First-principles data

Q: What does r2SCAN+rVV10 give for HfWS3Se (No. 156)?
A: The E_form is -1.13 eV/atom.

Q: What does HSE give for Al3Cu4W (No. 139)?
A: The E_form is -0.02 eV/atom.

Q: What does HSE give for Ag2BaSiS2Te2 (No. 5)?
A: The calculated lowest direct band-gap energy E_dir is 1.716 eV and the harmonic average of the effective mass of holes over crystal directions is 0.453 m₀.

Task: estimate the HSE06+D3(BJ) result for delta-GaSe (No. 186).
Answer: calculated lowest direct band-gap energy E_dir 1.871 eV
In experiments on GaSe (P63mc), the band gap is 2.3 eV (film, 3 layers, 77 K, scanning tunnelling spectroscopy).

Task: estimate the HSE result for Sr2CaAl (P4mm).
Answer: lowest optical phonon frequency at Γ (imaginary shown as negative) 58.58 1/cm

Q: What does PBEsol+DMFT give for Cu3Co (No. 12)?
A: The largest local d moment surviving at long times in the paramagnet is 0.890 Bohr magnetons, the largest unscreened (instantaneous) d-shell local moment is 1.614 Bohr magnetons and the ratio of the quasiparticle effective mass to the band mass is 2.431.

Task: estimate the r²SCAN result for ordered In0.6Ga0.4N (No. 160).
Answer: lowest optical phonon frequency at Γ (imaginary shown as negative) 55.45 1/cm

Task: estimate the SevenNet-0 (machine-learned potential) result for InAuO2 (No. 166) (remark: without LO-TO splitting).
Answer: highest-frequency Γ mode without LO–TO splitting 585 1/cm

Task: estimate the r²SCAN result for Ga3AuCa2 (No. 8).
Answer: E_form -0.68 eV/atom

Task: estimate the r2SCAN+SOC result for SnPbAg2Cl6 (No. 146) (remark: doubtful).
Answer: conduction-band effective mass 1.99 m₀

Task: estimate the rVV10 result for TiSn2Te6 (P-31m) (remark: doubtful: it relaxed to a cell whose proportions differ from the given one's by over 8%).
Answer: calculated energy gap 0.00 eV

Task: estimate the WC result for ordered Mg0.8Zn0.2Se (No. 119).
Answer: calculated lowest direct band-gap energy E_dir 2.284 eV